Computed values

BiNb₂O₆ (bismuth niobium oxide) [R3, rhombohedral] | r²SCAN | magnetic moment 0.0 μB/atom
CoNiBeSi (cobalt nickel beryllium silicide) [F4̄3m, cubic], temperature: 1600 | PET-OMat, by classical dynamics | mean linear thermal expansion from 300 K to 1600 K in dynamics under a universal potential 15.1 10⁻⁶/K
Mg2CdAs2 [P-3m1] | HSE06 | theoretical least direct gap 1.09 eV | theoretical band gap with spin-orbit coupling 0.79 eV
t-ZrO₂ | r²SCAN | bulk modulus 188 GPa [experiment: ZrO2 (P21/c): bulk modulus = 187 GPa (single crystal, average of single-crystal elastic constants from Brillouin scattering)]
ZnMoO4 [P2/c] | r2SCAN+U+rVV10 | magnetic moment 0.0 μB/atom
CsCu₆O₈ (cesium copper oxide) [P4/m, tetragonal] | r²SCAN | formation energy -0.8 eV/atom
LiHgAl₃Si₃O₁₂ [P1̄, triclinic] | r²SCAN | shear modulus 37 GPa | Young's modulus 93 GPa
CsInS₂ (cesium indium sulfide) [C2, monoclinic] | r2SCAN+rVV10 | shear modulus 12 GPa | Young's modulus 32 GPa
ScGaO₃ (scandium gallium oxide) [C2/m, monoclinic] | r²SCAN | magnetic moment 0.0 μB/atom
K₂OsO₄ (potassium osmium oxide) [I4/mmm, tetragonal], (0 0 1) surface | RPBE (remark: on (001), next to K and O) | barrier to splitting gaseous H2 in RPBE 1.36 eV | transition-state energy for splitting H2 in RPBE 1.36 eV
NaAs (sodium arsenide) [P2₁/c, monoclinic] | r2SCAN+rVV10 | volume 23 Å³/atom
Yb₂Hf₃O₈ (ytterbium hafnium oxide) [P1̄, triclinic], (1 2 2) surface | r²SCAN | surface energy 1.0 J/m2
HfW₂O₆ (hafnium tungsten oxide) [P2₁/c, monoclinic], (0 1 1) surface | r²SCAN | work function 4.4 eV
BaMgSe₂ (barium magnesium selenide) [Pnma, orthorhombic] | r2SCAN+rVV10 | binding energy of a hydrogen-like donor 76.77 meV | orbital radius of a hydrogen-like donor 8.9 Å | static permittivity that screens a point charge 11.0
Sr₈Ag₃Te₁₀ (strontium silver telluride) [P3̄m1, trigonal] | r²SCAN | bulk modulus 35 GPa
Sr11Pb4W3N12 [R3] | HSE06 | theoretical band gap 1.9 eV
MgZn₂BeTe₄ (magnesium zinc beryllium telluride) [I4̄, tetragonal] | HSE06 with spin-orbit coupling where it matters, at 300 K | density-of-states mass of the holes in HSE06 0.56 mₑ
K₂PaSbO₆ [Fm3̄m, cubic] | r²SCAN | volume 14 Å³/atom
PbHf(BO₃)₂ [R3̄, rhombohedral] | r²SCAN | electronic permittivity by r2SCAN 3.86
InSe (indium selenide) [Pnnm, orthorhombic] | r2SCAN+rVV10 | mean surface energy of the equilibrium shape 0.52 J/m² | share of the equilibrium shape on its main form of face 47 % | flatness of the equilibrium shape 1.18 | elongation of the equilibrium shape 1.39 | sphericity of the equilibrium shape 0.92 | formation energy of a 5 nm particle -0.527 eV per atom
Y₃GaN (yttrium gallium nitride) [Pm3̄m, cubic] | r2SCAN+rVV10 | surface energy of the lowest termination of the easiest face 1.13 J/m² | work function of the lowest termination of the easiest face 2.96 eV
ThSiS₄ [P2₁/c, monoclinic], (1 2 0) surface | GGA-PBEsol | surface energy 0.4 J/m2
intermetallic Ni₃Pt₇ [C2/m, monoclinic] | r²SCAN | density 18.15 g/cm³ | energy above competing phases 22 meV/atom | cohesive energy 5.47 eV/atom | states at Fermi level 0.99 per eV per atom
Zr₂Au₂C (zirconium gold carbide) [P3̄m1, trigonal] | r²SCAN | shear modulus 52 GPa | Young's modulus 138 GPa
NaTi3Ru2IrAlBi [I-4m2] | r²SCAN | magnetic moment 0.0 μB/atom
Gd₃Cu₂Al₃O₁₂ (gadolinium copper aluminum oxide) [Ia3̄d, cubic] | a learned potential, on slabs that it relaxed and DFT didn't | mean surface energy of the equilibrium shape, from slabs that a learned potential relaxed and DFT didn't 1.70 J/m² | share of the equilibrium shape on its main form of face, from slabs that a learned potential relaxed and DFT didn't 34 % | flatness of the equilibrium shape, from slabs that a learned potential relaxed and DFT didn't 1 | elongation of the equilibrium shape, from slabs that a learned potential relaxed and DFT didn't 1 | sphericity of the equilibrium shape, from slabs that a learned potential relaxed and DFT didn't 0.98
orthorhombic Zr₃N₄ | r²SCAN | shear modulus 121 GPa | Young's modulus 306 GPa [experiment: Zr3N4 (Pnma): Young's modulus = 171.5 GPa (film, mean of five paired hardness and modulus readings)]
TiCuSi (titanium copper silicide) [Pnma, orthorhombic] | r²SCAN | magnetic moment 0.0 μB/atom
Cu₂AlBTe₄ [I4̄, tetragonal] | DD-RSH-CAM with spin-orbit coupling | theoretical band gap 1.9 eV
KCa₆O₆(O₂) [P2₁/m, monoclinic] | r²SCAN | density 3.14 g/cm³ | energy above competing phases 46 meV/atom | cohesive energy 5.12 eV/atom
K₂ZnSnO₄ (potassium zinc tin oxide) [I4̄, tetragonal] | HSE06 | volume 17 Å³/atom
PdTiO3 [R-3] | r2SCAN+U | magnetic moment 0.0 μB/atom